DFT results

akimotoite (magnesium metasilicate)
functional: HSEsol
theoretical band gap: 7.92 eV
experiment: MgSiO3 (enstatite, Pbca): band gap = 8.8 eV (300 K, normal-incidence specular reflectance)

potassium tetrabromoplatinate(II) (K2PtBr4) in P4/mmm
functional: PBE0
theoretical band gap: 3.55 eV

B1 rubidium bromide
functional: HSE06@PBE
theoretical band gap: 5.47 eV
experiment: band gap = 7.2 eV

Mg2Si in Fm-3m, -1.5% uniaxial strain along [001]
functional: HSE03
remark: doubtful: the step to a band edge, which was taken from another method's bands, may not hold here
theoretical band gap: 0.34 eV
experiment: unstrained Mg2Si (antifluorite, Fm-3m): band gap = 0.77 eV (0 K)

H2CdO2 in P-3m1, +1% biaxial strain in the (0001) plane
functional: PBEsol+D3(BJ)
theoretical band gap: 1.52 eV
experiment: H2CdO2 (P-3m1): band gap = 4.45 eV (nanostructure, 40 nm, optical absorption)

Rb2PbCl6 in Fm-3m
functional: hybrid DFT (HSE06)
theoretical band gap: 2.40 eV

Cd2CaP2 in P-3m1, +2.4% biaxial strain in the (0001) plane
functional: PBE0@PBE
theoretical band gap: 1.81 eV
experiment: unstrained Cd2CaP2 (P-3m1): band gap = 1.58 eV (powder, photoluminescence)

antifluorite potassium sulfide, +1% uniaxial strain along [111]
functional: GW (G0W0 from LDA)
theoretical band gap: 4.11 eV